First-principles data

DFT (PBEsol) predicts that HfZrN2 [P4mm] (+2% (001) biaxial strain, out-of-plane dimension fixed) has a mean in-plane stress, positive in tension of 12.54 GPa.
r2SCAN meta-GGA gives AlNbO4 [P21/c] a hole mass (harmonic mean over directions) of 1.583 m_e.
DFT (PBEsol) gives In3AlN4 [Pm] (+1.5% isotropic strain within the (001) plane) a volume of 14.3 Å³ per atom.
Stillinger-Weber (force field) predicts that Cd4SeTe3 [Pmm2] has a volume of 32.3 Å³ per atom.
MACE-MPA-0 (machine-learned potential) predicts that Au2ZnSnS4 [I-42m] has a lowest optical phonon at the zone centre (negative if imaginary) of -27.29 cm⁻¹.
DFT (PBEsol) gives InGaPSb [R3m] (in the unit cell of InGaAsSb) (remark: without LO-TO splitting) a highest zone-center phonon frequency of 308 cm⁻¹.
PBE+U predicts that BaSr2Mn6O12 [P3] has a net magnetic moment of 1.14 μB per atom.
DFT (PBE) gives ilmenite-type sodium niobium oxide [R-3] (+2% [11-20] uniaxial strain) a lattice constant c of 15.84 Å, a density of 4.065 g/cm³, a mean distance to the nearest neighbour of 1.998 Å, a shortest distance from O to its first shell of neighbours of 1.896 Å, a longest distance from O to its first shell of neighbours of 1.908 Å and a mean transverse strain of -0.602 %. Measurements on unstrained NaNbO3 (R-3) find a = 5.343, c = 15.649 Å (time-of-flight powder neutron diffraction). Measurements on unstrained NaNbO3 (orthorhombic, Pbcm) find a density of 4.55 g/cm³.